Within WC, TiFeO3 [R3c, #161] is found to have a computed E_gap of 0.0 eV.
Cu2SnS3 [Cm] was studied in DFT-PBEsol, where its computed E_gap equals 0.0 eV.
TiVO4 [Cm, #8] was studied in DFT-PBE, where its computed E_gap equals 0.2 eV.
Ba2YTaS6 [Fm-3m, #225] (pressure: 4 GPa) was studied in DFT-PBEsol, where its computed E_gap equals 0.3 eV.
Within r2SCANh, Sr2ScNbO6 [I4/m, #87] is found to have a computed E_gap of 4.3 eV.
Within DFT-r2SCAN, GdMn2Sb2 [P-3m1, #164] is found to have a computed E_gap of 0.0 eV.
Sn2WSiO8 [R3m, #160] was studied in DFT-PBEsol, where its computed E_gap equals 1.7 eV.
In experiments on LiNbO3 (R3c), the band gap is 4.0 eV (trigonal). ferroelectric LiNbO3 [R3c, #161] was studied in PBE0@PBE, where its computed E_gap equals 6.1 eV.
A nanosheet of Ge4Te3S (biaxial in-plane strain ε = +0.8%) was studied in PBE0@PBE, where its computed E_gap equals 2.0 eV.
Within DFT-PBEsol, Fe4Ni [Fmmm, #69] (biaxially strained by -1% in the (001) plane) is found to have a computed E_gap of 0.0 eV.
As measured, ZnS (P63mc) has a band gap of 3.85 eV (4H). Within B3LYP, 4H-ZnS [P63mc] is found to have a computed E_gap of 3.7 eV.
Within DFT-HSE06, ScGaAl2N4 [Pm, #6] is found to have a computed E_gap of 4.5 eV.
Within DFT-HSE06, a nanosheet of Sn4S2SeTe is found to have a computed E_gap of 1.1 eV.
In the lab, BAs (F-43m) shows a band gap of 1.82 eV (zincblende). cubic BAs [F-43m, #216] was studied in GW (G0W0 from PBE), where its computed E_gap equals 1.8 eV.
Within DFT (LDA), PbSi4C2Ge3 [R3m, #160] (biaxially strained by +2.4% in the (0001) plane) is found to have a computed E_gap of 0.0 eV.
Ca2ZrTiO6 [Pmm2, #25] was studied in DFT-r2SCAN, where its computed E_gap equals 3.4 eV.
Within PBE+D3, Cu8SbAs3 [Amm2, #38] is found to have a computed E_gap of 0.0 eV.
SbB3N4 [Pm, #6] (at the lattice parameters of AlB3N4) was studied in rev-vdW-DF2, where its computed E_gap equals 0.0 eV.
LiAlS2 [P3m1, #156] (biaxially strained by -3% in the (0001) plane) was studied in GW (G0W0 from PBE), where its computed E_gap equals 3.5 eV.
Within HSE06@PBE, ZrSiC2 [P3m1, #156] (biaxially strained by -1.6% in the (0001) plane) is found to have a computed E_gap of 1.5 eV.
Experimentally, Cu2HgI4 (I-42m) has a band gap of 1.96 eV (film, optical measurement). Within GFN1-xTB (tight binding), tetragonal Cu2HgI4 (under uniaxial strain of +2.4% in the [110] direction) is found to have a computed E_gap of 3.0 eV.
antifluorite Li2S was studied in GW (G0W0 from PBE), where its computed E_gap equals 5.1 eV.
Measurements on Si3N4 (amorphous) find a band gap of 5.0 eV (approximate value). Within DFT-PBE, willemite-II Si3N4 [I-43d] is found to have a computed E_gap of 4.1 eV.
Pb4S2SeTe [Pmm2, #25] (pressure: 2 GPa) was studied in DFT-PBEsol (remark: doubtful: the gap is so narrow that the bands may be crossed or inverted), where its computed E_gap equals 0.1 eV.
Within DFT-r2SCAN, Sc3GaAs4 [P3m1, #156] (remark: doubtful: the gap is so narrow that the bands may be crossed or inverted) is found to have a computed E_gap of 0.1 eV.
Heusler LiAg2Sn was studied in DFT-r2SCAN, where its computed E_gap equals 0.0 eV.
SnC2O6 [C222, #21] was studied in DFT-r2SCAN, where its computed E_gap equals 2.9 eV.
Within PBE+D3(BJ), LiH2N [Pccn, #56] is found to have a computed E_gap of 3.3 eV.
Within DFT-PBE, hexagonal-diamond Ge (under uniaxial strain of +3% in the [11-20] direction) is found to have a computed E_gap of 0.0 eV.
BaAl2SnO6 [R32, #155] (pressure: 5 GPa) was studied in DFT-PBEsol, where its computed E_gap equals 0.3 eV.
Within DFT (LDA), HfZrNi2Sn2 [R3m] (+1% uniaxial strain along [0001]) is found to have a computed E_gap of 0.4 eV.
Within DFT-r2SCAN, Zr4CN3 [Pm-3m, #221] is found to have a computed E_gap of 0.0 eV.